Simulation summary

NbVO5 [Cm], (010) surface, 5.5 Å film | PBE0+D3(BJ)-ATM | computed band gap Eg: 4.07 eV
MoS2Te2W, free-standing 2D crystal | HSEsol | computed band gap Eg: 1.74 eV
Ge2MoSi2W [No. 99], point defect Re_{W}, substitution level 1/4 | PBE | electronic density of states near the Fermi level (within about 0.4 eV): 0.191 states/eV per atom
AlGaSSe, free-standing 2D crystal | PET-OMat-S (machine-learned potential) (remark: doubtful: the cell and its end members may not have kept one structure) | mixing energy relative to isostructural Al2SeS and Ga2SeS sheets: -27.32 meV per atom
SSeW [No. 160], free-standing 2D crystal, 3-layer-thick film | LAK | harmonic mean of the directional hole effective masses: 0.876 m_e
Cd3S3SeZn [No. 46], neutral point defect S_{Se}, 32-atom host supercell | LDA | computed widest band gap in the vicinity of the Fermi level: 0.788 eV | computed energy gap between occupied and unoccupied states: 0.788 eV
luzonite Al0.25Ga0.75As [No. 215] | PBE | mixing energy relative to AlAs and GaAs in the F-43m structure: 2.817 meV per atom
delta′-Al3Li, (111) surface, film 20.9 angstroms in thickness | PBE+D3 | work function Φ: 4.16 eV
Pt4CuAl10 [I4/mmm], neutral Al vacancy (site 2 of 3), 30-atom cell | PBE | mean radial shift ⟨Δr⟩ of the defect's first neighbours (negative if inward): 0.029 angstrom | greatest distance moved by any host atom: 0.057 angstrom
monoclinic AlGaO3, (100) surface, film 11.8 angstroms in thickness | HSE06@PBE | computed band gap Eg: 5.07 eV; vs experiment: AlGaO3 (alloy, R-3c): band gap 6.45 eV (film, XPS energy-loss onset)
CoFe [No. 166] | PBE | electronic density of states near the Fermi level (within about 0.2 eV): 1.179 states/eV per atom | Fermi-surface average of vF: 2.780 10⁵ m/s | spin polarization ratio near the Fermi energy: -38.95 % | maximum site-projected spin moment: 2.356 Bohr magnetons; vs experiment: Fe0.5Co0.5 (B2, Pm-3m): ordered moment 3 μB (for Fe, ordered alloy, approximate value, polarised neutron diffraction)
BaS2Te [No. 113], (100) surface, film 14.4 angstroms in thickness | MACE-MPA-0+D3(BJ) (machine-learned potential) | surface energy σ: 0.53 J/m²
Co6IrPd [No. 25] | PBE | magnetic moment per atom: 1.29 Bohr magnetons per atom
ordered Cd0.5Zn0.5Te [No. 156], (11-20) surface, film 8.8 angstroms in thickness | HSE06 | computed band gap Eg: 2.68 eV
Ge2SeSnTe2 [No. 156], (11-20) surface, film 8.4 angstroms in thickness | PBE | computed band gap Eg: 0.71 eV
zincblende zinc monoselenide, (110) surface, film 6.0 angstroms in thickness | PBE (remark: doubtful: it includes the strain energy of another functional's geometry) | surface energy σ: 0.42 J/m²; vs experiment: surface energy 0.6 J/m² ((110) face, fracture energy, fracture experiments)
wurtzite aluminum monophosphide [No. 186], (10-10) surface, film 16.7 angstroms in thickness | PBEsol | IP: 5.69 eV
NTaZr [No. 129], (100) surface, film 7.7 angstroms in thickness | PBE | electronic density of states near the Fermi level (within about 0.2 eV): 0.815 states/eV per atom
BaSrZrTiO6 [Pmmm] | PBEsol | K0: 171 GPa
InGaNAs [P3m1], (11-20) surface, 5.3 Å film | LDA | conduction band minimum below the vacuum level: 4.79 eV
Ta2AsP [Imm2] | PET-MAD-S 1.6 (machine-learned potential) | V/N: 16.5 Å³/atom
Co3Al4 [Cm], (010) surface, 6.8 Å film | PBEsol | electronic density of states near the Fermi level (within about 0.2 eV): 1.080 states/eV per atom
In6SSe5 [No. 8], free-standing 2D crystal, layer count 1 | PBE0@PBE (remark: doubtful) | IP: 6.84 eV
ordered Al0.5In0.5Sb [No. 115] | MS2 | computed band gap Eg: 0.95 eV
ordered LiCl0.5Br0.5 [No. 156], neutral point defect Li_{i}, 36-atom host supercell | PBEsol | computed widest band gap in the vicinity of the Fermi level: 4.875 eV | computed energy gap between occupied and unoccupied states: 0.000 eV
CaCl6Mg2 [No. 12], free-standing 2D crystal, layer count 1 | PET-OMat-S+D3(BJ) (machine-learned potential) | cleaving energy: 0.20 J/m²
Al3SbP2 [Cc] | r2SCAN | unit cell dimension a: 6.974 angstrom | cell parameter along the b axis: 12.10 angstrom | lattice parameter c: 6.960 angstrom
GeSiW [No. 63], (001) surface, film 9.3 angstroms in thickness | r2SCAN (remark: doubtful: it includes the strain energy of another functional's geometry) | surface energy σ: 2.09 J/m²
AlAs6In5 [No. 1], point defect Si_{As} (site 4 of 6), substitution level 1/12 | MACE-MPA-0 (machine-learned potential) | ΔE_sub: 1.16 eV
zinc tin trioxide [No. 12] | PBE | V/N: 12.8 Å³/atom
AsLi2PZn2 [No. 115] | PBE (remark: doubtful) | static dielectric constant: 17.8
PbGeSi4 [P3m1], (11-20) surface, 4.1 Å film | PBE | electronic density of states near the Fermi level (within about 0.2 eV): 0.531 states/eV per atom